Simulation summary

When monoclinic Nb2TaCN2 (space group No. 5) (biaxial ε_∥ = +2.4%, (100) plane) is calculated with DFT (LDA), the cell parameter a is 6.315 angstrom, the b lattice parameter is 5.227 angstrom, the c-axis length is 4.193 angstrom, the volumetric mass density is 10.21 g cm⁻³, the average distance from each atom to its closest neighbor is 2.195 angstrom and the min. N–1NN distance is 2.189 angstrom.

We ran DFT (PBE) on monoclinic Cu5YBa2S6 (space group No. 12) (biaxial ε_∥ = -1.5%, (100) plane) and found that its cell parameter a is 14.06 angstrom, its b lattice parameter is 3.990 angstrom, its c-axis length is 10.10 angstrom, its volumetric mass density is 5.121 g cm⁻³, its average distance from each atom to its closest neighbor is 2.443 angstrom and its min. Y–1NN distance is 2.709 angstrom.

When trigonal ordered Cd0.25Zn0.75S (space group No. 156) (biaxial ε_∥ = +3%, (0001) plane) is calculated with DFT (PBEsol), the cell parameter a is 3.974 angstrom, the c-axis length is 24.98 angstrom, the volumetric mass density is 4.247 g cm⁻³, the average distance from each atom to its closest neighbor is 2.353 angstrom, the min. S–1NN distance is 2.316 angstrom and the longest S–neighbour distance in the first coordination sphere is 2.522 angstrom.

When orthorhombic CuNa2P (space group No. 63) is calculated with DFT (PBEsol), the cell parameter a is 8.630 angstrom, the b lattice parameter is 6.881 angstrom, the c-axis length is 5.184 angstrom, the volumetric mass density is 3.031 g cm⁻³, the average distance from each atom to its closest neighbor is 2.575 angstrom and the min. Na–1NN distance is 2.932 angstrom. Experimentally, it has a = 8.67, b = 6.98, c = 5.3 Å (on the paper's own axes).

When orthorhombic ordered Hf0.5Zr0.5O2 (space group No. 65) (biaxial ε_∥ = +3%, (001) plane) is calculated with DFT (PBEsol), the cell parameter a is 7.032 angstrom, the b lattice parameter is 7.047 angstrom, the c-axis length is 3.165 angstrom, the volumetric mass density is 7.066 g cm⁻³, the average distance from each atom to its closest neighbor is 2.094 angstrom and the min. Hf–1NN distance is 2.087 angstrom.

When orthorhombic W3Ta (space group No. 40) is calculated with DFT (PBE), the cell parameter a is 5.127 angstrom, the b lattice parameter is 7.257 angstrom, the c-axis length is 7.260 angstrom, the volumetric mass density is 18.01 g cm⁻³, the average distance from each atom to its closest neighbor is 2.636 angstrom and the min. W–1NN distance is 2.563 angstrom.

When monoclinic Fe3Mo5Zr4 (space group No. 12) (+2% [010] uniaxial strain) is calculated with DFT (PBE), the cell parameter a is 9.116 angstrom, the b lattice parameter is 5.322 angstrom, the c-axis length is 8.918 angstrom, the volumetric mass density is 8.249 g cm⁻³, the average distance from each atom to its closest neighbor is 2.727 angstrom and the min. Fe–1NN distance is 2.551 angstrom.

We ran DFT (PBE) on ScTaS2 (space group P-3m1) (+3% biaxial strain in the (11-20) plane) and found that its cell parameter a is 3.368 angstrom, its c-axis length is 7.065 angstrom, its volumetric mass density is 7.136 g cm⁻³, its average distance from each atom to its closest neighbor is 2.587 angstrom, its min. Ta–1NN distance is 2.569 angstrom and its longest Ta–neighbour distance in the first coordination sphere is 2.581 angstrom.

We ran DFT (PBEsol) on tetragonal Sn2Ba3Te7 (space group No. 139) (at 2 gigapascals) and found that its cell parameter a is 5.446 angstrom, its c-axis length is 27.73 angstrom, its volumetric mass density is 6.229 g cm⁻³, its average distance from each atom to its closest neighbor is 2.976 angstrom, its min. Te–1NN distance is 2.708 angstrom and its longest Te–neighbour distance in the first coordination sphere is 3.174 angstrom.

When α-WO3 (space group No. 130) is calculated with DFT (PBEsol), the cell parameter a is 5.272 angstrom, the c-axis length is 7.833 angstrom, the volumetric mass density is 7.073 g cm⁻³, the average distance from each atom to its closest neighbor is 1.837 angstrom, the min. O–1NN distance is 1.772 angstrom and the longest O–neighbour distance in the first coordination sphere is 1.902 angstrom. In experiments on it, a = 5.288, c = 7.863 Å (diffraction). In experiments on WO3 (P21/c), the density is 7.16 g/cm³.

When LiPdAl2 (space group Fm-3m) is calculated with DFT (PBEsol), the cell parameter a is 6.048 angstrom, the volumetric mass density is 5.024 g cm⁻³ and the average distance from each atom to its closest neighbor is 2.619 angstrom. Experiment gives it a = 6.046 Å (diffraction).

When tetragonal TiPbSr2O6 (space group No. 99) is calculated with DFT (PBEsol), the cell parameter a is 3.929 angstrom, the c-axis length is 9.107 angstrom, the volumetric mass density is 6.218 g cm⁻³, the average distance from each atom to its closest neighbor is 2.094 angstrom, the min. O–1NN distance is 1.746 angstrom and the longest O–neighbour distance in the first coordination sphere is 2.102 angstrom.